Calculations on MgGeTi2O6 (R3, no. 146) with PBE yield an atomic volume of 11 Å³/atom. Calculations on lutetium monotelluride (LuTe) (F-43m, no. 216) with PBE+D3(BJ) yield a near-Fermi-level density of states (DOS, window half-width ≈ 0.2 eV) of 0.615 states/eV per atom, a ⟨vF⟩ of 5.082 10⁵ m/s and an E − E_rocksalt of 507.5 meV per atom. With PBE, we obtain for ZrWO5 (I4mm, no. 107) an atomic volume of 20 Å³/atom. Calculations on B2 ZrRu (Pm-3m) with r2SCAN yield a unit cell dimension a of 3.261 Å, a mass density of 9.208 g cm⁻³ and an average nearest-neighbour interatomic distance of 2.824 Å. When it is measured, a = 3.253 Å (diffraction). Calculations on a sheet of HfSSe with WC yield a valence band maximum below the vacuum level of 5.8 eV. Calculations on KScSn2O6 (P4/mmm, no. 123) with PBE yield a calculated VBM–CBM gap of 1.5 eV. With r2SCAN, we obtain for Heusler TiFe2Sn (Fm-3m, no. 225) (biaxially strained by -1.5% in the (001) plane) a calculated minimum direct band gap of 0.337 eV. With PBEsol, we obtain for B6N5P (R3, no. 146) (biaxially strained by -1.2% in the (0001) plane) an out-of-plane strain ε⊥ for the (0001) orientation of 0.203 %. With PBEsol, we obtain for CdO (P42/mnm) a modulus of rigidity (Hill average) of 15.06 GPa, a VRH-averaged elastic modulus E of 42.91 GPa, a c11 of 96.64 GPa, a c12 of 83.72 GPa, a c13 of 99.86 GPa and a c33 of 161.5 GPa. With PBE, we obtain for PNbO4 (Cmmm) (remark: doubtful: it includes the strain energy of another functional's geometry) a heat of formation of -1.9 eV atom⁻¹. With PBE, we obtain for SrMgBr4 (P4/mmm, no. 123) a mass density of 3.913 g cm⁻³, an average nearest-neighbour interatomic distance of 3.055 Å, a unit cell dimension a of 5.032 Å, a c of 7.234 Å and a mean bond length between the Br site and its 9 nearest neighbours of 3.335 Å. Calculations on ScAlTe2H2 (Pmm2, no. 25) with SevenNet-l3i5 (machine-learned potential) (remark: without LO-TO splitting) yield an ω_max(Γ) of 1839 1/cm. With PBE+U, we obtain for CaCr3V4O12 (P-1) a highest spin moment of any atom of 3.710 μB. Calculations on Zn6Se5Te (R3, no. 146) with LDA yield a hole effective mass mh* harmonically averaged over directions of 0.248 m0. With PBE+D3(BJ), we obtain for LiAgAu2Cl8 (P-1) an atomic volume of 23 Å³/atom. Calculations on TaNb5N6 (P-62m, no. 189) with r2SCAN yield a near-Fermi-level density of states (DOS, window half-width ≈ 0.4 eV) of 0.176 states/eV per atom. Calculations on Hg4PbSiP4 (Amm2, no. 38) with PET-OMAD-S (machine-learned potential) yield a frequency of the lowest Γ-point optical mode (negative values denote imaginary frequencies) of -38.45 1/cm. With SevenNet-0 (machine-learned potential), we obtain for Sc6InN7 (R-3m, no. 166) an atomic volume of 12 Å³/atom. With PBE, we obtain for Hf4TiCN4 (R3m, no. 160) an atomic volume of 11 Å³/atom. With MACE-MPA-0 (machine-learned potential), we obtain for cubic potassium tantalate (biaxially strained by -0.8% in the (001) plane) an atomic volume of 13 Å³/atom. Measurements on unstrained KTaO3 (Pm-3m) find a volume of 12.69 Å³/atom (298 K, diffraction). With PBEsol, we obtain for Si3P4 (P31c) a calculated VBM–CBM gap of 0.7 eV. Calculations on SnGeSi4N8 (Pm) with GFN1-xTB (tight binding) yield a frequency of the lowest Γ-point optical mode (negative values denote imaginary frequencies) of 82.31 1/cm. With PBEsol, we obtain for Hf5CoSn3 (P6_3/mcm, no. 193) a heat of formation of -0.5 eV atom⁻¹. Calculations on 2H-copper aluminum oxide (P6_3/mmc, no. 194) (biaxially strained by -2% in the (0001) plane) with SCAN yield a calculated VBM–CBM gap of 2.3 eV.